Q: What does DFT (LDA) give for ordered GaSb$_{0.625}$As$_{0.375}$ (I$\bar{4}$m2, tetragonal)?
A: The calculated band gap is 0.0 eV.

Q: What does DFT (r2SCAN) give for 2H delafossite silver aluminate (-1% (0001) biaxial strain)?
A: The volume is 11 Å³ per atom.
Measurements on unstrained AgAlO2 (P63/mmc) find a volume of 11.09 Å³/atom (diffraction).

Task: estimate the HSE06+D3(BJ) result for Sn$_2$GeSSe$_5$ (P3m1, trigonal) (under +3.6% shear between [11$\bar{2}$0] and [1$\bar{1}$00]).
Answer: calculated band gap 0.5 eV

Task: estimate the DFT-PBEsol result for MgCaS$_2$O$_8$ (P$\bar{3}$m1, trigonal).
Answer: elastic constant C33 104.8 GPa, elastic constant C44 39.75 GPa, Poisson's ratio (Hill average) 0.288, longitudinal speed of sound in a polycrystal 6.774 km/s, transverse speed of sound in a polycrystal 3.694 km/s and elastic Debye temperature 531.2 K

Q: What does SOGGA11 give for VFeB2 (Amm2) (at 10 GPa)?
A: The density of states within about 0.2 eV of the Fermi level is 0.622 states/eV per atom, the mean Fermi velocity is 2.771 10⁵ m/s, the spin polarisation near the Fermi level is -14.14 % and the largest spin moment on one atom is 1.496 μB.

Task: estimate the DFT (r2SCAN) result for ordered Hf$_{0.25}$Ti$_{0.75}$Sn$_2$ (P422, tetragonal) (remark: doubtful: the cell and its end members may not have kept one structure).
Answer: energy of mixing from HfSn2 and TiSn2 in the I4/mcm structure 3.282 meV/atom

Q: What does DFT-PBEsol give for SnAuAs (P3m1, trigonal)?
A: The bulk modulus is 82 GPa.

Q: What does DFT-PBEsol give for HgBaAsH (P4/nmm, tetragonal)?
A: The density of states within about 0.2 eV of the Fermi level is 0.136 states/eV per atom.

Task: estimate the r2SCAN+D3(BJ) result for L12 MgAg$_3$.
Answer: density of states within about 0.2 eV of the Fermi level 0.271 states/eV per atom

Q: What does r2SCAN+SOC give for Na4AlInI6 (C2/m)?
A: The hole mass (harmonic mean over directions) is 0.509 m_e and the energy of mixing from Na2AlI3 and Na2InI3 in the Immm structure is 0.596 meV/atom.

Q: What does DFT-PBEsol give for Sc$_4$NSe$_3$ (Cmmm, orthorhombic)?
A: The elastic Debye temperature is 462.5 K.

Task: estimate the hybrid DFT (HSE06) result for V$_3$Hf (Fm$\bar{3}$m, cubic) (remark: without LO-TO splitting).
Answer: top optical phonon 232 cm⁻¹